Simulation summary

- Mn3RhTe8 (R-3m): r2SCAN net moment 0.74 μB per atom
- MnPdNiGa (I-4m2), (100) surface, 9.5 Å film: HSE06 net moment 1.26 μB per atom
- Co4Pd3 (Immm), (100) surface, 5.2 Å film: PBEsol net moment 1.19 μB per atom
- Ni5Ir(10-10) surface (P-62m), 11.3 Å thick layer: r2SCAN net moment 0.78 μB per atom
- NiNaO2(1 0 0) surface (Pmmn), 5.6 Å thick layer: r²SCAN+rVV10 net moment 0.49 μB per atom
- Pd2Cr2C(10-11) surface (R-3m), 9.6 Å thick layer: r²SCAN+rVV10 (remark: doubtful: the run may have ended in a false, metastable or unconverged electronic or spin state) net moment 0.89 μB per atom
- NiPt8(0 0 1) surface (I4/mmm), 5.8 Å thick layer: PBEsol net moment 0.15 μB per atom
- CoNi3Al3 (Imm2), (100) surface, 4.0 Å film: r2SCAN net moment 0.37 μB per atom
- Co4Fe, (0001)-cut slab, roughly 8 Å in thickness, corresponding to a {111} face of the cubic parent: vdW-DF2 net moment 1.93 μB per atom
- Au2MnMg (P4/mmm): BLYP net moment 1.00 μB per atom
- Ni4GdAs2(1 0 0) surface (P42/mnm), 7.2 Å thick layer: PBEsol+SOC net moment 1.10 μB per atom
- CuPt2Co (P4/mmm): HLE17 net moment 0.63 μB per atom
- NiCo2PdGe2 (P3m1): HSE06 net moment 0.51 μB per atom
- CoFeRh8 (Cmmm): PBEsol net moment 0.43 μB per atom
- CuNi(1 0 0) surface (Pnma), 7.0 Å thick layer: r2SCAN net moment 0.32 μB per atom
- VCrCsCl6(11-20) surface (P312), 12.4 Å thick layer: BEEF-vdW net moment 0.67 μB per atom
- AuAg5Pd3Mn2 (Cm): r2SCAN net moment 0.83 μB per atom
- CoMnBaP2(1 0 0) surface (I-4m2), 7.6 Å thick layer: r²SCAN+rVV10 (remark: doubtful) net moment 0.54 μB per atom
- Fe3B4(0 1 0) surface (Immm), 5.9 Å thick layer: GAM net moment 0.68 μB per atom
- CrAg2O2(10-10) surface (P-3m1), 7.6 Å thick layer: MS-B86bl net moment 0.55 μB per atom
- PtCo2Ir(11-20) surface (R-3m), 4.0 Å thick layer: SOGGA net moment 1.13 μB per atom
- Ni5Pd2Fe (I4/mmm): HSE12s (remark: doubtful: the cells may be in different spin or electronic states, so their differences needn't come from the stated change) net moment 1.01 μB per atom
- CrLaAs2, (11-20)-cut slab, about 8 Å thick, orientation given in the ordered crystal's axes, with yttrium in place of the outermost lanthanum: HSE06 net moment 0.99 μB per atom
- Co2Pt2Ni3 (C2/m): HSE12s net moment 1.16 μB per atom
- AlB2-type CrB2(10-11) surface, 5.8 Å thick layer: r2SCAN net moment 0.34 μB per atom
- D03 CoFe3: PBEsol net moment 2.26 μB per atom [experimental value: Fe0.75Co0.25 (alloy, Im-3m): saturation moment per atom 2.45 μB (magnetization)]
- VZrHfS6 (Cm): r²SCAN+D3(BJ) net moment 0.11 μB per atom
- Pt2SnV2Se10 (Cm): HSE06+D3(BJ) net moment 0.16 μB per atom
- Ni2Co5Fe(1 0 0) surface (I4/mmm), 8.7 Å thick layer: HSE06 net moment 1.81 μB per atom
- Ni2PtCo2(1 1 0) surface (I4/mmm), 7.3 Å thick layer: HSE06 (remark: doubtful: the run may have ended in a false, metastable or unconverged electronic or spin state) net moment 1.26 μB per atom
- Mn5Ge, (100)-cut slab, approx. thickness 7 Å, Fe instead of the outermost Mn: PBEsol (remark: doubtful) net moment 1.10 μB per atom
- Ni2CoRu(11-20) surface (R-3m), 7.6 Å thick layer: PBEsol net moment 0.72 μB per atom